First-principles data

| formula | space group | system | measured | method | remark | result |
|---|---|---|---|---|---|---|
| aluminium tantalate | P-4m2, tetragonal | - | - | LDA | doubtful | hole effective mass (harmonic mean over directions) 1.002 mₑ |
| YNbO4 | P2/c | -1.5% biaxial strain in the (010) plane | unstrained YNbO4 (C2/c): volume = 12.36 Å³/atom (diffraction) | PET-OMat-S+D3(BJ) (machine-learned potential) | - | mean atomic volume 12.2 A^3/atom |
| TiSi2O6 | C222, orthorhombic | -3% biaxial (001) strain at constant perpendicular cell length | - | r²SCAN0 | - | calculated energy band gap 7.25 eV |
| RuCdPAs | R3m, rhombohedral | - | - | PBE | - | mean atomic volume 22.0 A^3/atom |
| orthorhombic nickel monosilicide | Pnma, orthorhombic | -2% strain applied along the [001] axis | - | PBEsol | - | electronic DOS in a window of about ±0.2 eV centered on the Fermi energy 0.266 states/eV per atom |
| Ta2MoSi6 | C222 | - | - | r2SCAN | - | formation energy per atom -0.42 eV/atom |
| AsSbSTe2 | - | free-standing 2D crystal, +0.8% in-plane biaxial strain | - | LDA | doubtful | E_vac − E_VBM 6.00 eV |
| Al5P4As | R3m | - | - | GFN1-xTB (tight binding) | without LO-TO splitting | maximum zone-center phonon frequency (no LO-TO splitting) 428 1/cm |